Simulation summary

The (110) surface of Zr3GaN in Cmcm (6.4 Å film) was studied in GGA-PBEsol, where its surface energy σ equals 2.23 J/m².
A neutral vacancy on the Zn sublattice in Ir1 Ni2 Sc4 Zn1 in R-3m (32-atom cell, chemical potentials of the pure elements) was studied in rMS-RPBEl (remark: doubtful: it includes the strain energy of another functional's geometry), where its E_form equals 0.86 eV.
Co1 Rh2 W1 in Ama2 was studied in HSE06, where its net magnetization equals 0.38 μB/atom.
the (11-20) C1 Nb2 Si1 surface in P63/mmc (8.0 Å thick film) was studied in r2SCAN+D3(BJ)+SOC, where its mean density of states in a window of roughly ±0.2 eV centred on E_F equals 0.447 states/eV per atom.
the (001) I5 Na4 Tl1 surface in Immm (11.5 Å thick film) was studied in r2SCAN+rVV10, where its conduction band minimum below the vacuum level equals 1.92 eV.
Within MS1, the (100) Al1 Ga1 Sb2 surface in Pmn21 (13.0 Å thick film) (remark: doubtful: it includes the strain energy of another functional's geometry) is found to have a surface energy σ of 0.54 J/m².
Within HSE06, the (100) Co1 Fe1 Ni1 Pt1 surface in I-4m2 (7.3 Å thick film) is found to have a maximum spin magnetic moment on a single atom of 3.469 μB.
Within LAK, a Hg-for-Cd substitution in wurtz-stannite Li2CdGeO4 (1 in every 4 substituted) is found to have a median of the optical transition energies of 9.796 eV.
lutetium oxyselenide in P63/mmc was studied in HSE06, where its E_f equals -3.23 eV/atom.
Within r²SCAN, the (100) Au1 Cu1 Si2 Y1 surface in I-4m2 (10.1 Å thick film) is found to have a mean density of states in a window of roughly ±0.2 eV centred on E_F of 0.361 states/eV per atom.
Within LAK, a neutral In-on-Bi antisite in InBiO4 in P2/c (24-atom cell) is found to have a cell spin magnetic moment of 2 μB and a maximum spin magnetic moment on a single atom of 0.692 μB.
Within MS-B86bl, a Rh-for-W substitution in strontium tungstate in C2/c (1 in every 4 substituted) is found to have a cell spin magnetic moment of 1 μB and a maximum spin magnetic moment on a single atom of 0.394 μB.
Within LDA, L12 Fe3Ge is found to have a mean density of states in a window of roughly ±0.4 eV centred on E_F of 0.920 states/eV per atom, a spin polarization ratio near the Fermi energy of -53.18 % and a maximum spin magnetic moment on a single atom of 2.220 μB. Experimentally, Fe3Ge (Pm-3m) has an ordered moment of 2.2 μB (for Fe, magnetization and Mossbauer spectroscopy).
Cs1 H1 Se1 in P21/m was studied in MACE-MPA-0 (machine-learned potential) (remark: without LO-TO splitting), where its maximum zone-center phonon frequency (no LO-TO splitting) equals 2277 cm-1.
Within r²SCAN, the (010) F1 Se1 Tl3 surface in P21/m (8.5 Å thick film) is found to have a conduction band minimum below the vacuum level of 2.55 eV.
Within r²SCAN, Ge1 Pt1 Zr1 in P63mc is found to have an E_f of -1.04 eV/atom.
Al8 Ir1 Rh5 in P2/m was studied in r²SCAN, where its mean density of states in a window of roughly ±0.4 eV centred on E_F equals 0.404 states/eV per atom and its mixing enthalpy with respect to R-3m Ir3Al4 and R-3m Rh3Al4 equals 9.856 meV/atom.
Within GGA-PBEsol, Nb2Ta3Al in R-3m is found to have a mean density of states in a window of roughly ±0.4 eV centred on E_F of 0.923 states/eV per atom.
Within r²SCAN, the (10-10) Fr2 I6 Th1 surface in P-3m1 (14.5 Å thick film) is found to have a surface energy σ of 0.08 J/m².
Within r²SCAN, the (010) Pd1 Pt4 Zr1 surface in Cmcm (17.8 Å thick film) is found to have a calculated energy band gap of 0.00 eV.
Within HSE06, La1 Ni1 O3 in C2/c is found to have a mean density of states in a window of roughly ±0.2 eV centred on E_F of 0.087 states/eV per atom and a spin polarization ratio near the Fermi energy of 100 %.
the (10-10) K5 Li1 Sb2 surface in R-3m (5.1 Å thick film) was studied in r2SCAN+D3(BJ), where its calculated energy band gap equals 0.31 eV.
Ag1 Y4 in I4/m was studied in rev-vdW-DF2, where its mean density of states in a window of roughly ±0.4 eV centred on E_F equals 1.337 states/eV per atom.
Within GGA-PBEsol, the (11-20) surface of ilmenite NiTiO3 in R-3 (5.0 Å film) (remark: not the ground state) is found to have a net magnetization of 0.40 μB/atom.
A neutral vacancy on the In sublattice (site 2 of 2) in Ge1 In2 Mn1 O6 in R3 (40 atoms per supercell) was studied in HISS, where its calculated maximum bandgap in the neighbourhood of the Fermi energy equals 3.199 eV, its calculated HOMO-LUMO gap equals 3.199 eV, its cell spin magnetic moment equals 17 μB and its maximum spin magnetic moment on a single atom equals 4.402 μB.
Within GGA-PBEsol, neutral Mg on the Ca site in Al4 Ca2 Ga3 Mg1 in P-4m2 (30 atoms per supercell) is found to have a mean density of states in a window of roughly ±0.4 eV centred on E_F of 0.313 states/eV per atom.
Within GGA-PBEsol, As1 O8 Sc2 V1 in I-4m2 is found to have a compression modulus of 158 GPa.
A Ga-for-Pt substitution in Al3 Pd3 Pt1 Si1 in R3 (1 in every 4 substituted) was studied in r²SCAN, where its lattice parameter a equals 6.948 Å, its cell parameter along the c axis equals 8.260 Å, its ⟨d_NN⟩ (dopant site, 13-fold coordination) equals 2.803 Å and its relative change in volume per atom equals 0.839 %.
Within LDA, the (100) Al1 In2 Zr1 surface in I4/mmm (6.2 Å thick film) is found to have a mean density of states in a window of roughly ±0.2 eV centred on E_F of 0.722 states/eV per atom.
Neutral Bi on the Sn site in Bi4 In5 Sn2 in P2/m (33-atom cell, chemical potentials of the pure elements) was studied in HSE06 (remark: doubtful: it includes the strain energy of another functional's geometry), where its E_form equals -0.07 eV.
Within TASK, Ir1 Si3 Th1 in I4mm is found to have a calculated energy band gap of 0.00 eV. Measurements on it find a band gap of 0 eV (tI10, a metal, no gap).
Cu1 Ti1 Zr2 in P4/mmm was studied in PET-MAD-S 1.6 (machine-learned potential) (remark: without LO-TO splitting), where its maximum zone-center phonon frequency (no LO-TO splitting) equals 210 cm-1.